First-principles data

When ordered Zr<sub>0.5</sub>Ti<sub>0.5</sub>H<sub>2</sub> (C2/m, #12) is calculated with DFT (r2SCAN), the DOS at the Fermi level is 0.258 states/eV per atom.
We ran DFT-PBEsol on CaCu5-type LaCu<sub>5</sub> and found that its DOS at the Fermi level is 0.640 states/eV per atom.
We ran rVV10 on Ti3S4Se2 (P-3m1) and found that its DOS at the Fermi level is 0.179 states/eV per atom.
We ran DFT (LDA) on gamma-Ni and found that its DOS at the Fermi level is 1.642 states/eV per atom, its average Fermi velocity is 2.959 10⁵ m/s, its spin polarization around the Fermi energy is -80.29 % and its largest local magnetic moment (spin contribution) is 0.638 μ_B. When Ni (Fm-3m) is measured, the ordered moment is 0.62 μB (for Ni, neutron scattering).
When Mo (Im-3m, #229) is calculated with MS2, the DOS at the Fermi level is 0.568 states/eV per atom and the average Fermi velocity is 8.182 10⁵ m/s.
We ran DFT (r2SCAN) on Hf1 Nb1 Ni2 (P4/mmm, #123) and found that its DOS at the Fermi level is 1.038 states/eV per atom and its average Fermi velocity is 3.274 10⁵ m/s.
When TaSi2 (Cmcm) is calculated with DFT (LDA), the DOS at the Fermi level is 0.439 states/eV per atom.
We ran PBEsol+U on CuGaTi2O6 (P4/mmm) and found that its DOS at the Fermi level is 0.432 states/eV per atom, its spin polarization around the Fermi energy is -22.81 % and its largest local magnetic moment (spin contribution) is 0.082 μ_B.
When C1 P2 Sc2 Zn2 (P-6m2, #187) (-3.6% biaxial strain parallel to (0001), zero out-of-plane strain) is calculated with PW91, the DOS at the Fermi level is 0.186 states/eV per atom.
We ran MS2 on Re1 S1 Se1 (P6<sub>3</sub>mc, #186) and found that its DOS at the Fermi level is 0.740 states/eV per atom.
When C1 Hf1 Se1 Zr1 (R3m, #160) (under biaxial strain of +2.4% in the (0001) plane) is calculated with DFT-PBE (remark: doubtful: the smearing may have much effect on the result), the DOS at the Fermi level is 0.221 states/eV per atom.
When C1 Mo1 N3 Ta1 V2 (P3m1, #156) (under biaxial strain of +2.4% in the (0001) plane) is calculated with BLYP, the DOS at the Fermi level is 0.369 states/eV per atom.